DFT results

When CuS<sub>2</sub>Y (Pnma) is calculated with GGA-PBEsol, the cell volume per atom is 20.0 A^3/atom. As measured, it has a volume of 21.06 Å³/atom (diffraction).

When Co<sub>8</sub>Pd<sub>3</sub> (C2/m) is calculated with SevenNet-0 (machine-learned potential), the lowest zone-centre optic mode frequency (negative when imaginary) is 67.56 1/cm.